## Rb2Zn3F8 (R-3m, #166)
r2SCAN+rVV10 results
magnetic moment per atom: 0.00 μ_B/atom

## AlTi3N2 (P63/mmc)
r2SCAN results
ΔE_f: -1.51 eV atom⁻¹

## Y4OSe3 (I4/mmm, #139)
r2SCAN results
bulk modulus: 85 GPa

## Hf2Ni3Al5 (Fm-3m)
r2SCAN results
elastic shear modulus: 64 GPa
elastic modulus: 167 GPa

## BaPb2(SO4)3 (P1), (010) surface
r2SCAN results
remark: perhaps lowered by a distortion
specific surface energy: 0.44 J/m²

## Ca2Si5N8 (110) (Cc, #9)
r2SCAN results
remark: may be polar
specific surface energy: 2.24 J/m²

## Ga4GeSb2S (I-42m, #121)
HSE06 results
calculated bandgap energy: 0.77 eV

## CuHgInTe3 (I-42d, #122)
HSE06 results
calculated minimum direct band gap: 0.64 eV
calculated band gap in the presence of spin-orbit coupling: 0.37 eV
crystallographic density D_x: 6.56 g/cm^3
energy relative to the most stable decomposition products: 2 meV/atom

## MgHgCd2Se4 (I-42m, #121)
derived from a search for surface states (r2SCAN+rVV10) results
remark: may differ on a face or cut of like energy
fraction of the bulk semilocal band gap retained at the surface: 99 %

## HfRe2 (P63/mmc, #194)
r2SCAN results
bulk modulus: 276 GPa

## CaY2O4 (Fd-3m, #227)
r2SCAN, of the electrons alone, at long wavelengths results
Δn: 0.000
refractive index: 1.864

## Sr4Bi2Te (I-42d, #122)
r2SCAN+rVV10 results
magnetic moment per atom: 0.00 μ_B/atom

## TaPd8 (I4/mmm, #139)
r2SCAN results
bulk modulus: 199 GPa

## R-phase TiNi (P-3, #147)
r2SCAN results
crystallographic density D_x: 6.64 g/cm^3
energy relative to the most stable decomposition products: 34 meV/atom
total DOS at the Fermi energy: 0.70 per eV per atom
observed: TiNi (high-temperature phase, Pm-3m): density = 6.45 g/cm³ (Nitinol, near-equiatomic)

## Bi3Te2S (P-3m1, #164)
r2SCAN results
bulk modulus: 24 GPa

## Ca6VO8 (Fm-3m)
HSE06 results
calculated minimum direct band gap: 3.03 eV

## YNbGe (P4/nmm, #129)
r2SCAN+rVV10 results
magnetic moment per atom: 0.23 μ_B/atom

## ScMnAl4 (I4/mmm, #139)
r2SCAN results
√⟨v_F²⟩: 5.20 10⁵ m/s
plasma frequency ω_p along a: 4.26 eV
unscreened plasma frequency along b: 4.26 eV
ħω_p,c: 2.30 eV

## Bi2MnScO6 (C2/c, #15)
r2SCAN+U results
calculated E_g (Li-filled): 2.22 eV

## Bi4Te3S3 (Cm, #8)
G0W0 from r2SCAN results
calculated G₀W₀ quasiparticle band gap: 0.71 eV
observed: Bi2Te1.5S1.5 (alloy, R-3m): band gap = 0.2 eV (ARPES at 10-80 K)

## Mn2In2Ge (P-3m1), (11-2) surface
r2SCAN results
specific surface energy: 0.78 J/m²

## GeSiSe3 (C2/m, #12)
HSE06 results
calculated minimum direct band gap: 1.59 eV

## Y16Bi15WO48 (R3, #146)
r2SCAN results
ΔE_f: -2.52 eV atom⁻¹

## Ni3AlO6 (P21/m, #11)
r2SCAN results
site magnetic moment (max.): 0.89 Bohr magnetons
J_s: 0.00 T
min(E_non-FM) − E_FM: -2 meV per magnetic atom

## KAu3Tl4 (P4/mmm)
r2SCAN results
elastic shear modulus: 6 GPa
elastic modulus: 17 GPa

## EuCd (110) (Pm-3m, #221)
r2SCAN results
r2SCAN molecular adsorption energy of CH4: -0.14 eV

## cubic RuO4
G0W0 from r2SCAN results
calculated direct–fundamental quasiparticle gap difference (G₀W₀, electron–hole interaction neglected): 0.00 eV

## Mg8Zn7Si17As32 (I-4, #82), treated as non-magnetic
r2SCANh results
volume per atom: 22.5 A^3/atom

## NiZnSb (F-43m)
PBEsol results
ΔE_f: -0.24 eV atom⁻¹

## Zr3BiTe (P21/m, #11)
r2SCAN results
calculated bandgap energy: 0.00 eV

## Bi2MgS4 (210) (Fd-3m, #227)
r2SCAN+rVV10 results
specific surface energy: 0.54 J/m²

## Zr4Zn2S (C2/m), (31-1) surface
the study of adsorption in HSE06+D4 (starting from r2SCAN's structures) results
energy of adsorption of hydrogen from D4-corrected HSE06: -1.35 eV
energy of adsorption of nitrogen from D4-corrected HSE06: -3.27 eV
E_ads(H) − E_ads(N) (HSE06+D4): 1.92 eV